Simulation summary

## Ru$_6$MoCr in Pmm2, lattice parameters set to CrMoNi$_6$ values
DFT (PBE) results
density of states within about 0.2 eV of the Fermi energy: 0.797 states/eV per atom

## PtVSi in F$\bar{4}$3m, lattice parameters set to VCoSi values
DFT (PBEsol) results
remark: doubtful
total magnetic moment per atom: 0.20 μB/atom

## Cd$_2$CaP$_2$ in P$\bar{3}$m1, +1.6% [11$\bar{2}$0] uniaxial strain
MACE-MPA-0 (machine-learned potential) results
atomic volume: 23.1 A^3/atom
measured: unstrained Cd2CaP2 (P-3m1): volume = 22.28 Å³/atom (diffraction)

## CdZnSeTe in Pmm2, +2% strain along [010], no Poisson relaxation
DFT (PBEsol) results
calculated bandgap: 0.46 eV

## Mo$_3$TaS$_8$ in P$\bar{6}$m2, -1.5% biaxial strain parallel to (0001)
optB88-vdW results
calculated bandgap: 0.00 eV

## Be (beryllium) in P6$_3$/mmc, under 12 GPa
r²SCAN+rVV10 results
density of states within about 0.2 eV of the Fermi energy: 0.052 states/eV per atom
direction-averaged Drude plasma frequency: 6.089 eV
intraband plasma frequency ω$_p$ (E ∥ ab): 6.538 eV
Drude plasma frequency for light polarized along c: 5.071 eV
directionally averaged resistivity–mean free path product: 18.24 10⁻¹⁶ Ω m²
product of resistivity and electron mean free path in the ab plane: 16.17 10⁻¹⁶ Ω m²

## InScYN$_3$ in P3m1, -2.4% biaxial strain parallel to (11$\bar{2}$0)
DFT (PBEsol) results
energy difference ΔE with respect to the unstrained lattice: 19.10 meV/atom
mean in-plane normal stress in the tension-positive convention: -10.05 GPa

## GaInPSb in Pm
DFT (LDA) results
density of states within about 0.2 eV of the Fermi energy: 0.079 states/eV per atom